Simulation summary

LuZnNO (P4/mmm) by DFT (r2SCAN) (remark: without LO-TO splitting) -> maximum zone-center phonon frequency (no LO-TO splitting) 574 cm^-1
CdHgZn5O7 (R3m) by DFT (PBEsol) (remark: without LO-TO splitting) -> maximum zone-center phonon frequency (no LO-TO splitting) 573 cm^-1
CdMg₂S₂Se (Imm2) by DFT (r2SCAN) (remark: without LO-TO splitting) -> maximum zone-center phonon frequency (no LO-TO splitting) 340 cm^-1
PNO (Cc) by DFT (r2SCAN) (remark: without LO-TO splitting) -> maximum zone-center phonon frequency (no LO-TO splitting) 1321 cm^-1
chalcopyrite copper gallium sulfide, +0.75% equibiaxial strain in (001) by DFT (r2SCAN) (remark: without LO-TO splitting) -> maximum zone-center phonon frequency (no LO-TO splitting) 357 cm^-1; vs experiment: unstrained CuGaS2 (chalcopyrite, I-42d): highest zone-centre phonon = 372 cm⁻¹ (Raman spectroscopy)
Ga₇P₅As₂ (R3m) by PET-OMat-S (machine-learned potential) (remark: without LO-TO splitting) -> maximum zone-center phonon frequency (no LO-TO splitting) 367 cm^-1
Cu₂GaBS₄ (I-4), under uniaxial strain of +1.5% in the [100] direction by DFT (r2SCAN) (remark: without LO-TO splitting) -> maximum zone-center phonon frequency (no LO-TO splitting) 599 cm^-1
TaPt2 (Cmcm) by hybrid DFT (HSE06) (remark: without LO-TO splitting) -> maximum zone-center phonon frequency (no LO-TO splitting) 185 cm^-1
Cs3AuBr2 (I4/mmm) by DFT (PBEsol) (remark: without LO-TO splitting) -> maximum zone-center phonon frequency (no LO-TO splitting) 75 cm^-1
Hf₂PtS₆ (P-3m1), +2% axial strain along [11-20] at fixed cross-section by r2SCAN+D3(BJ) (remark: without LO-TO splitting) -> maximum zone-center phonon frequency (no LO-TO splitting) 335 cm^-1
Cs2Na2Mg4SbAs3 (I4mm), -3.6% biaxial strain in the (001) plane, other dimensions held by DFT (r2SCAN) (remark: without LO-TO splitting) -> maximum zone-center phonon frequency (no LO-TO splitting) 365 cm^-1
R-niobium pentoxide, sheared by +1.8% between the [010] and [001] axes by DFT (r2SCAN) (remark: without LO-TO splitting) -> maximum zone-center phonon frequency (no LO-TO splitting) 826 cm^-1; vs experiment: unstrained Nb2O5 (N, C2/m): highest zone-centre phonon = 995 cm⁻¹ (298 K)